When Ag2MgSe4Ti (space group I-4) is calculated with vdW-DF, the atomic volume is 29 Å3/atom.

We ran MACE-MPA-0 (machine-learned potential) on TaGe2 (space group P6222) and found that its atomic volume is 16 Å3/atom. When it is measured, the volume is 15.79 Å³/atom (diffraction).

We ran B1WC on Ba4P2O (space group Cmce) and found that its atomic volume is 31 Å3/atom.

We ran r2SCAN meta-GGA on NiPZn (space group P4/nmm) and found that its atomic volume is 13 Å3/atom.

When CaHf2O7Zr (space group C2) (-1% isotropic strain within the (001) plane) is calculated with HSE06 hybrid DFT, the atomic volume is 15 Å3/atom.

We ran HSE06 hybrid DFT on PbPo (space group F-43m) and found that its atomic volume is 51 Å3/atom. In the lab, PbPo (Fm-3m) shows a volume of 35.77 Å³/atom (diffraction).

When C3GeSi4 (space group P-43m) (8 GPa) is calculated with WC, the atomic volume is 12 Å3/atom.

When Ge4S4SeSn2Te (space group Cm) is calculated with r2SCAN meta-GGA (remark: doubtful: it relaxed to a cell whose proportions differ from the given one's by over 8%), the atomic volume is 25 Å3/atom.

When antiperovskite Mn3AgN (space group Pm-3m) is calculated with r2SCAN meta-GGA (remark: not the ground state), the atomic volume is 13 Å3/atom. In experiments on it, the volume is 12.99 Å³/atom (diffraction).

When L12 Fe3Ge (-2% [111] uniaxial strain) is calculated with SevenNet-0 (machine-learned potential), the atomic volume is 12 Å3/atom. Measurements on unstrained Fe3Ge (P63/mmc) find a volume of 12.21 Å³/atom (diffraction).

We ran r2SCAN meta-GGA on CsH8Pd2Rb3 (space group P-4) and found that its atomic volume is 22 Å3/atom.

When AgCd2InS4 (space group Cm) is calculated with PET-OMAD-S (machine-learned potential), the atomic volume is 24 Å3/atom.

When MoS2Te2Ti (space group P3m1) is calculated with rVV10, the atomic volume is 23 Å3/atom.

We ran r2SCAN meta-GGA on MoCo2 (space group Cmcm) (at 15 GPa) and found that its atomic volume is 11 Å3/atom.

When wurtzite BP is calculated with GFN1-xTB (tight binding), the atomic volume is 12 Å3/atom. When BP (F-43m) is measured, the volume is 11.68 Å³/atom (diffraction).

We ran DFT-LDA on ordered Mg0.5Cd0.5At2 (space group I41/a) and found that its atomic volume is 41 Å3/atom.

When AgCuRb2Se4Zn2 (space group C2/m) (-1.6% [100] uniaxial strain) is calculated with MACE-MPA-0+D3(BJ) (machine-learned potential), the atomic volume is 26 Å3/atom.

When Cd2GaLiSe4 (space group I-4) is calculated with PET-OMat-S (machine-learned potential), the atomic volume is 27 Å3/atom.

When AgAs2BaCu (space group I-4m2) is calculated with DFT (PBEsol), the atomic volume is 21 Å3/atom.

When Ta2MnVPt4 (space group Cmmm) is calculated with HSE06 hybrid DFT, the atomic volume is 15 Å3/atom.

We ran r2SCAN+D3(BJ) on AuPSe2 (space group Pm) and found that its atomic volume is 25 Å3/atom.

We ran MACE-MPA-0 (machine-learned potential) on Ba3GaO5 (space group I4/mcm) and found that its atomic volume is 18 Å3/atom.

We ran HSE06 hybrid DFT on CsKO2Pd (space group C2/m) and found that its atomic volume is 19 Å3/atom.

When ZrTiCo2Cu2In2 (space group P-4m2) (-0.8% biaxial strain in the (110) plane) is calculated with PET-MAD-S 1.6 (machine-learned potential), the atomic volume is 15 Å3/atom.